Benchmark for LuFeO3 (Pnma)

Band gap
- calculated, r2SCAN+rVV10: 1.20 eV
- experiment: 2.06 eV (orthorhombic perovskite, powder, UV-vis absorbance)

Net moment
- calculated, r2SCAN+rVV10: 0 μB/atom
- experiment: 0.0108 μB (saturation moment per atom, orthoferrite, in a saturating field, weak ferromagnetic moment of canted antiferromagnet)

Volume
- calculated, r2SCAN+rVV10: 11.89 Å³/atom
- experiment: 10.94 Å³/atom (diffraction)

Density
- calculated, r2SCAN+rVV10: 7.79 g/cm³
- experiment: 8.46 g/cm³ (single crystal, X-ray density, X-ray diffraction)